In the lab, NiSi3P4 (I-42m) shows a volume of 17.22 Å³/atom (diffraction). r²SCAN predicts that NiSi3P4 [I-42m, no. 121] has an atomic volume of 17.3 A^3/atom.

Experimentally, CrSb2 (Pnnm) has a volume of 22.59 Å³/atom (diffraction). GGA-PBE gives CuAl2-type chromium diantimonide (spins alternating (100) planes) an atomic volume of 20.0 A^3/atom.

GGA-PBE predicts that CoPtNi [Imm2] (-2% biaxial strain in the (001) plane) has an atomic volume of 12.4 A^3/atom.

MACE-MPA-0 (machine-learned potential) gives SnGeSi10 [Cm, no. 8] an atomic volume of 21.8 A^3/atom.

GGA-PBEsol gives RuPdGe2 [Pmc2_1, no. 26] an atomic volume of 15.0 A^3/atom.

MACE-MPA-0 (machine-learned potential) gives ordered Sn0.5Ge0.5 [Imm2, no. 44] (+1% uniaxial strain along [010]) an atomic volume of 29.2 A^3/atom.

r²SCAN predicts that InGa3As4 [Amm2] (+3% biaxial strain in the (001) plane) has an atomic volume of 24.9 A^3/atom.

PET-OMAD-S+D3(BJ) (machine-learned potential) predicts that WMoS3Se [P3m1, no. 156] (+1.6% biaxial strain in the (0001) plane) has an atomic volume of 17.4 A^3/atom.

GGA-PBE predicts that VSiCSn [Pmm2] (remark: not the ground state) has an atomic volume of 16.9 A^3/atom.

In the lab, MnSe (F-43m) shows a volume of 24.64 Å³/atom (diffraction). LDA gives MnSe [F-43m] (spins alternating (111) planes) (remark: doubtful) an atomic volume of 21.7 A^3/atom.

SevenNet-l3i5 (machine-learned potential) predicts that Pd3Ga [Pm-3m, no. 221] has an atomic volume of 15.2 A^3/atom.

SevenNet-0 (machine-learned potential) predicts that HfTa2C3 [P-3m1, no. 164] (-3.6% biaxial strain in the (0001) plane) has an atomic volume of 11.2 A^3/atom.